DFT results

## Ba<sub>3</sub>V<sub>4</sub>O<sub>13</sub> (C2/c)
r2SCAN+U results
volume: 16.9 Å^3/atom
experiment: volume = 16.68 Å³/atom (diffraction)

## ZnBe<sub>2</sub>Te<sub>3</sub> (Imm2)
HSE06+D3 results
volume: 23.2 Å^3/atom

## La<sub>3</sub>Co<sub>2</sub>Sn<sub>7</sub> (Cmmm)
r2SCAN results
volume: 24.7 Å^3/atom
experiment: volume = 24.28 Å³/atom (diffraction)

## Cu2Zn3O2(AsO4)2 (P-1)
r2SCAN+U+rVV10 results
volume: 11.4 Å^3/atom

## SiSeS (P2<sub>1</sub>/c)
HSE06+D3 results
volume: 23.9 Å^3/atom

## Ca2ZrTiGe2O10 (P-1)
r2SCAN results
volume: 12.6 Å^3/atom

## Ba<sub>2</sub>TiOF<sub>6</sub> (Cc)
r2SCAN results
volume: 15.4 Å^3/atom
experiment: volume = 15.49 Å³/atom (diffraction)

## Sr<sub>2</sub>BiRuO<sub>6</sub> (C2/m)
r2SCAN results
volume: 14.3 Å^3/atom

## Nd<sub>3</sub>Bi<sub>7</sub> (Immm)
r2SCAN+rVV10 results
volume: 31.9 Å^3/atom

## Cu2ZnSiTeSe3 (Cm)
r2SCAN results
volume: 22.4 Å^3/atom

## LiGdBr (P-3m1)
r2SCAN+rVV10 results
volume: 28.0 Å^3/atom

## BaPd<sub>2</sub>Sb<sub>2</sub> (P4/nmm)
r2SCAN results
volume: 24.6 Å^3/atom

## kesterite-type Cu<sub>2</sub>ZnGeTe<sub>4</sub>
HSE06+D3 results
volume: 26.1 Å^3/atom

## double perovskite Sr<sub>2</sub>ZnMoO<sub>6</sub> (I4/m)
r2SCAN results
volume: 12.4 Å^3/atom
experiment: volume = 12.46 Å³/atom (diffraction)

## Na<sub>2</sub>Mn<sub>3</sub>O<sub>7</sub> (P-1)
r2SCAN results
volume: 11.2 Å^3/atom
experiment: volume = 11.43 Å³/atom (diffraction)

## CoCu<sub>8</sub> (I4/mmm)
r2SCAN results
volume: 11.5 Å^3/atom

## Rb<sub>6</sub>MgBr<sub>8</sub> (Fm-3m)
r2SCAN results
volume: 41.9 Å^3/atom

## Mo2S3 (P21/m)
r2SCAN results
volume: 16.7 Å^3/atom
experiment: volume = 16.48 Å³/atom (diffraction)

## VCr<sub>2</sub>C<sub>2</sub> (Cmcm)
r2SCAN results
volume: 9.6 Å^3/atom
experiment: volume = 9.27 Å³/atom (diffraction)

## La3FeInS7 (P63)
r2SCAN results
volume: 23.7 Å^3/atom
experiment: volume = 23.27 Å³/atom (173 K, diffraction)

## C49 TiSi2 (Cmcm)
r2SCAN results
volume: 14.2 Å^3/atom
experiment: TiSi2 (Fddd): volume = 14.14 Å³/atom (diffraction)

## Sr3Zn2P4 (C2/m)
LAK results
volume: 23.5 Å^3/atom

## Ba<sub>4</sub>Mn<sub>3</sub>O<sub>10</sub> (Cmce)
r2SCAN+U results
volume: 14.1 Å^3/atom

## Sr<sub>3</sub>Ir<sub>4</sub>Si<sub>4</sub> (I-43m)
r2SCAN results
volume: 19.6 Å^3/atom

## Nd<sub>3</sub>Th<sub>8</sub> (R-3m)
r2SCAN results
volume: 32.7 Å^3/atom

## Gd<sub>3</sub>ScO<sub>6</sub> (Ia-3)
HSE06 results
volume: 14.7 Å^3/atom

## Hf<sub>3</sub>GeC<sub>2</sub> (P6<sub>3</sub>/mmc)
r2SCAN results
volume: 14.7 Å^3/atom

## ZrPdSn (F-43m)
r2SCAN results
volume: 21.4 Å^3/atom
experiment: volume = 21.05 Å³/atom (diffraction)

## NiCu<sub>7</sub> (Fm-3m)
r2SCAN results
volume: 11.3 Å^3/atom

## CuZn2GaS4 (I-42m)
r2SCAN+rVV10 results
volume: 18.9 Å^3/atom
experiment: volume = 19.03 Å³/atom (299 K, diffraction)

## Sc<sub>3</sub>Co<sub>2</sub>Si<sub>3</sub> (Cmcm)
r2SCAN results
volume: 15.6 Å^3/atom

## SnBi4Po7 (P-3m1)
r2SCAN+rVV10 results
volume: 36.3 Å^3/atom